{"formula": "Ga₃B₂SbN₃As₃", "sg": "P31m", "case": "at p = 3 GPa", "xc": "DFT-r2SCAN", "a [angstrom]": 6.015, "cell length c [angstrom]": 5.557, "density ρ [g/cm^3]": 5.907, "mean NN distance [angstrom]": 1.900, "minimum distance from N to its nearest neighbors [angstrom]": 1.518, "longest N–neighbour distance in the first coordination sphere [angstrom]": 2.297}
{"formula": "NbV₃Se₆Te₂", "sg": "P3m1", "xc": "rev-vdW-DF2", "total magnetic moment per atom [Bohr magnetons per atom]": 0.21}
{"formula": "Sb₃Ga₃N₅As", "sg": "P3m1", "case": "+1% biaxial strain parallel to (0001)", "xc": "N12", "DOS within ~0.4 eV of EF [states/eV per atom]": 0.239}
{"formula": "ordered Cd₀.₅Zn₀.₅Se", "sg": "P3m1", "case": "-1.2% biaxial strain parallel to (0001)", "xc": "DFT-PBEsol", "(0001) out-of-plane strain [%]": 0.889}
{"formula": "AgYS₂O₈", "sg": "C2/m", "xc": "r2SCAN0", "lowest photon energy hν with α ≥ 10 μm⁻¹ [eV]": 8.691, "reflectivity at 589 nm [%]": 4.845, "n(589 nm)": 1.565, "imaginary part of the refractive index at 589 nm": 0.000, "n(193 nm)": 1.692, "imaginary part of the refractive index at 193 nm": 0.000}
{"formula": "CaPdAgSn₂ intermetallic", "sg": "F222", "case": "I4̄m2 ordering", "xc": "DFT-r2SCAN", "DOS within ~0.4 eV of EF [states/eV per atom]": 0.434}
{"formula": "LiScPb₂O₆ (lithium scandium lead oxide)", "sg": "R3", "xc": "DFT-PBEsol", "second-order elastic constant C33 [GPa]": 151.6, "second-order elastic constant C44 [GPa]": 51.72, "Hill-averaged Poisson ratio": 0.285, "longitudinal sound velocity vl (polycrystalline) [km s⁻¹]": 4.819, "polycrystalline shear wave velocity [km s⁻¹]": 2.642, "Debye temperature from elastic constants [K]": 377.2}
{"formula": "C₆H₈N₂Se₂", "sg": "P2₁/c", "xc": "rVV10", "V/N [Å3/atom]": 11.5}
{"formula": "Y₂ScNi₉ intermetallic", "sg": "R3̄m", "case": "at p = 6 GPa", "xc": "DFT-PBEsol", "ΔV/V0 [%]": -3.554}
{"formula": "GeSi₄C₂", "sg": "R3m", "xc": "PET-OMAD-S (machine-learned potential)", "second-order elastic constant C44 [GPa]": 72.38, "Hill-averaged Poisson ratio": 0.255, "calculated Vickers hardness (empirical relation) [GPa]": 10.69, "longitudinal sound velocity vl (polycrystalline) [km s⁻¹]": 7.872, "polycrystalline shear wave velocity [km s⁻¹]": 4.514, "Debye temperature from elastic constants [K]": 615.5}
{"formula": "Au6Sn5", "sg": "C2/m", "xc": "MACE-MPA-0 (machine-learned potential)", "GH [GPa]": 7.08, "aggregate Young's modulus Y (VRH) [GPa]": 20.36, "Hill-averaged Poisson ratio": 0.438, "longitudinal sound velocity vl (polycrystalline) [km s⁻¹]": 2.344, "polycrystalline shear wave velocity [km s⁻¹]": 0.778, "Debye temperature from elastic constants [K]": 92.78}
{"formula": "Sr₂CdPBi", "sg": "P2₁/m", "xc": "MACE-MPA-0 (machine-learned potential)", "remark": "without LO-TO splitting", "highest Γ-point phonon frequency [cm-1]": 306}
{"formula": "FeCo₂Zn intermetallic", "sg": "Fm3̄m", "xc": "DFT-PBEsol", "remark": "without LO-TO splitting", "highest Γ-point phonon frequency [cm-1]": 275}
{"formula": "ordered InAs₀.₅Sb₀.₅", "sg": "F4̄3m", "xc": "DFT-PBEsol", "energy relative to the R3m ordering [meV/atom]": 0.059}
{"formula": "MgCdZn₄S₆ (magnesium cadmium zinc sulfide)", "sg": "P3m1", "xc": "DFT-PBEsol", "min. optical phonon freq. at Γ (imag. as negative) [cm-1]": 29.52, "mean high-frequency relative permittivity": 5.726, "orientationally averaged refractive index in the long-wavelength limit": 2.393}
{"formula": "Cd₃Zn₅Se₄Te₄", "sg": "R3m", "case": "under uniaxial strain of -2.25% in the [0001] direction", "xc": "Stillinger-Weber (force field)", "E_strain [meV/atom]": 3.277, "applied uniaxial stress (σ > 0 for tension) [GPa]": -1.695}
{"formula": "LaSnO2Br", "sg": "Fmm2", "xc": "N12", "remark": "doubtful: it includes the strain energy of another functional's geometry", "formation enthalpy [eV/atom]": -2.29}
{"formula": "ScTaFeGe₂ (scandium tantalum iron germanide)", "sg": "C2/m", "xc": "DFT-r2SCAN", "DOS within ~0.2 eV of EF [states/eV per atom]": 0.362, "GH [GPa]": 87.84, "aggregate Young's modulus Y (VRH) [GPa]": 223.2, "Hill-averaged Poisson ratio": 0.270, "longitudinal sound velocity vl (polycrystalline) [km s⁻¹]": 5.551, "polycrystalline shear wave velocity [km s⁻¹]": 3.114}
{"formula": "diyttrium carbide electride", "sg": "R3̄m", "case": "under +3.38% shear between [112̄0] and [0001]", "xc": "mBEEF", "calculated bandgap energy [eV]": 0.00, "experimental value": "unstrained Y2C (R-3m): band gap 0 eV (metallic, no gap)"}
{"formula": "HfSn₂TiS₈ (hafnium tin titanium sulfide)", "sg": "C2/m", "case": "+3.6% biaxial (001) strain at constant perpendicular cell length", "xc": "optPBE-vdW", "E_strain [meV/atom]": 16.70, "mean in-plane stress (negative in compression) [GPa]": 3.082}
{"formula": "C11b Cr₂Al", "xc": "PBEsol+DMFT", "largest lasting magnetic moment of any d shell in the paramagnetic regime [μ_B]": 0.285, "maximum short-time (τ = 0) d-shell moment [μ_B]": 1.951, "mass enhancement m*/m": 1.335}
{"formula": "Pd₂Sb (palladium antimonide)", "sg": "Cmc2₁", "xc": "DFT-PBEsol", "V/N [Å3/atom]": 17.1}
{"formula": "Hf₄Co₂NiPt intermetallic", "sg": "Pm", "xc": "DFT-PBEsol", "V/N [Å3/atom]": 16.1}
{"formula": "Sc₂IrCoGa₄ intermetallic", "sg": "Amm2", "case": "+1% biaxial strain parallel to (001)", "xc": "DFT-r2SCAN", "a [angstrom]": 6.655, "length of lattice vector b [angstrom]": 4.128, "cell length c [angstrom]": 9.467, "density ρ [g/cm^3]": 7.917, "mean NN distance [angstrom]": 2.520, "minimum distance from Ir to its nearest neighbors [angstrom]": 2.539}
{"formula": "Ga₅Al₂Sb₇ (gallium aluminum antimonide)", "sg": "I4̄m2", "case": "under uniaxial strain of -2.4% in the [001] direction", "xc": "DFT-r2SCAN", "direction-averaged hole mass mh (harmonic mean) [m_e]": 0.100, "E_strain [meV/atom]": 3.265, "applied uniaxial stress (σ > 0 for tension) [GPa]": -1.442}
{"formula": "Co4PtPd2Ni3", "sg": "P4mm", "xc": "MACE-MPA-0 (machine-learned potential)", "remark": "without LO-TO splitting", "highest Γ-point phonon frequency [cm-1]": 233}
{"formula": "FeAu₇ intermetallic", "sg": "I4/mmm", "xc": "BEEF-vdW", "total magnetic moment per atom [Bohr magnetons per atom]": 0.00}
{"formula": "BaAg2SiS3Se", "sg": "Cmm2", "xc": "DFT-r2SCAN", "V/N [Å3/atom]": 23.9}
{"formula": "Sr₃CdPtO₆ (strontium cadmium platinum oxide)", "sg": "R3̄c", "xc": "GW (G0W0@r2SCAN)", "calculated min. direct gap [eV]": 3.753}
{"formula": "SrMgAl₃ intermetallic", "sg": "I4̄m2", "xc": "DFT-HSE06", "second-order elastic constant C33 [GPa]": 111.2, "second-order elastic constant C44 [GPa]": 48.16, "Hill-averaged Poisson ratio": 0.192, "longitudinal sound velocity vl (polycrystalline) [km s⁻¹]": 6.160, "polycrystalline shear wave velocity [km s⁻¹]": 3.804, "Debye temperature from elastic constants [K]": 435.7}
{"formula": "CO2", "sg": "Pbcn", "xc": "HSE06+D3", "V/N [Å3/atom]": 15.8, "experimental value": "CO2 (Pa-3): volume 14.82 Å³/atom (150 K, diffraction)"}
{"formula": "Mg2ScSbO6", "sg": "R3", "xc": "SevenNet-0 (machine-learned potential)", "formation enthalpy [eV/atom]": -2.54}